Simulation summary

[r²SCAN] geikielite (MgTiO3) (R-3): volume = 10 Å³ per atom [measured: volume = 10.25 Å³/atom (diffraction)]
[PBEsol] 4H-ZnS (P6_3mc), -2.4% strain applied along the [11-20] axis: volume = 19 Å³ per atom [measured: unstrained ZnS (4-layer polytype, P63mc): volume = 19.81 Å³/atom (diffraction)]
[WC] CsAsF6 (R-3m): volume = 17 Å³ per atom
[SevenNet-l3i5 (machine-learned potential)] K1 Li1 Na1 Se4 V1 (I-4): volume = 28 Å³ per atom
[r²SCAN] Li1 S2 Sc1 (P-3m1): volume = 18 Å³ per atom
[r²SCAN] Au1 P2 Si1 (P-4m2): volume = 19 Å³ per atom
[r²SCAN] O2 Rb1 Sb1 (C2/c): volume = 21 Å³ per atom
[PET-OMat-S (machine-learned potential)] Al1 Cu1 Zn2 (I-4m2): volume = 14 Å³ per atom
[LDA] As1 Ba1 Pt2 (I-42d), under 0.5 GPa pressure: volume = 26 Å³ per atom
[SevenNet-0 (machine-learned potential)] MgGa2GeN4 (Pm): volume = 12 Å³ per atom
[LDA] Al3 Co1 Pd2 (P4/mmm): volume = 13 Å³ per atom
[r²SCAN] Ag4 Al1 In3 Sc4 (Imm2): volume = 20 Å³ per atom
[PBEsol] AlScIn2N4 (R-3m): volume = 11 Å³ per atom
[PET-OMAD-S (machine-learned potential)] C1 Ge1 Si2 (P6_3mc), (0001) plane strained biaxially by -2.25%: volume = 15 Å³ per atom
[HSE06] Au1 In1 O2 (P6_3/mmc): volume = 15 Å³ per atom
[PBEsol] Cu2 In2 Sb1 Sn1 (P-4m2): volume = 21 Å³ per atom